{"formula": "tetragonal NiTiGe", "sg": "P4/nmm, #129", "case": "neutral vacant Ni site (VNi), 24-atom host supercell, chemical potentials taken from the elemental phases", "xc": "LDA", "formation energy [eV]": 1.6}
{"formula": "KH4F5", "sg": "I41/a", "xc": "r²SCAN", "calculated widest gap near the Fermi level [eV]": 8.481, "calculated gap between filled and empty levels [eV]": 8.481}
{"formula": "hexagonal Gd2O2S", "sg": "P-3m1", "case": "(10-11) surface, 5.9 Å film", "experiment": "bulk Gd2O2S (P-3m1): optical gap = 4.6 eV (roughly, at an unstated temperature)", "xc": "r²SCAN", "calculated band gap [eV]": 0.6}
{"formula": "hexagonal-diamond Ge", "sg": "P6₃/mmc, #194", "case": "substitutional Br atom (BrGe), 1 out of 48", "xc": "WC", "remark": "doubtful: it includes the strain energy of another functional's geometry", "substitution energy [eV]": 1.6}
{"formula": "trigonal Zr₃Se₂Te₄", "sg": "P3̄m1, #164", "case": "As atom occupying a Se lattice site (AsSe), 1 out of 8", "xc": "HSE06+D3(BJ)", "density of states within about 0.4 eV of the Fermi level [states/eV per atom]": 0.166}
{"formula": "Sc10Sb3As5Se2", "sg": "Pm", "xc": "HSE06", "calculated band gap [eV]": 0.0}
{"formula": "Ti5Cu2Ni", "sg": "I4/mmm", "xc": "EAM (force field)", "volume [Å³ per atom]": 15}
{"formula": "hexagonal Al₃FeY₃Si₂", "sg": "P6̄2m, #189", "case": "Ga atom occupying a Si lattice site (GaSi), 1 out of 6", "xc": "PBEsol", "density of states within about 0.4 eV of the Fermi level [states/eV per atom]": 0.564}
{"formula": "rock-salt PbSe", "sg": "Fm-3m", "case": "Zn substituting for Pb, 1 in 16", "xc": "PBEsol", "substitution energy [eV]": 0.6}
{"formula": "rhombohedral FeNb₃Zr₂", "sg": "R3̄m, #166", "case": "Mo atom occupying a Fe lattice site (MoFe), 1 out of 4", "xc": "AM05", "remark": "doubtful: it includes the strain energy of another functional's geometry", "substitution energy [eV]": 0.2}
{"formula": "tetragonal Pd₃CoFe₂", "sg": "P4/mmm, #123", "case": "(110) surface plane, 5.6-Å-thick slab", "xc": "r²SCAN", "net magnetic moment [μB per atom]": 1.6}
{"formula": "monoclinic ordered Co₃Si₁.₅Ge₀.₅", "sg": "Cm, #8", "xc": "r²SCAN", "calculated band gap [eV]": 0.0}